Simulation summary

When Cu2ZnGeS4 (I-4) is measured, a = 5.342, c = 10.51 Å (X-ray diffraction). When Cu2ZnGeS4 (orthorhombic, Pmn21) is measured, the density is 4.35 g/cm³. Calculations on kesterite CZGeS in I-4 with PBEsol yield a lattice constant a of 5.271 Å, a unit-cell parameter c of 10.48 Å, a mass density of 4.486 g/cc and an avg. NN distance rNN of 2.268 Å. In experiments on C10H9BrClNO2 (P21), a = 5.928, b = 7.668, c = 11.353 Å (single crystal, 110 K, single-crystal X-ray diffraction, on the paper's own axes). Calculations on C10H9BrClNO2 in P21 (at 2 GPa) with HSE06+D3 yield a lattice constant a of 5.737 Å, a b of 7.370 Å, a unit-cell parameter c of 11.11 Å, a mass density of 2.064 g/cc, an avg. NN distance rNN of 1.190 Å and a shortest center-to-vertex distance in the C coordination polyhedron of 1.079 Å. Calculations on ordered AlP0.2Sb0.8 in I-4 (4.5 GPa) with HSE06 yield a lattice constant a of 9.318 Å, a unit-cell parameter c of 5.898 Å, a mass density of 4.235 g/cc, an avg. NN distance rNN of 2.475 Å, a shortest center-to-vertex distance in the P coordination polyhedron of 2.349 Å and a longest P bond length in the first coordination shell of 2.349 Å. With r²SCAN, we obtain for YSc2Pd3 in P4/mmm (at 5 GPa) a lattice constant a of 3.297 Å, a unit-cell parameter c of 10.10 Å, a mass density of 7.536 g/cc, an avg. NN distance rNN of 2.832 Å, a shortest center-to-vertex distance in the Sc coordination polyhedron of 2.786 Å and a longest Sc bond length in the first coordination shell of 2.838 Å.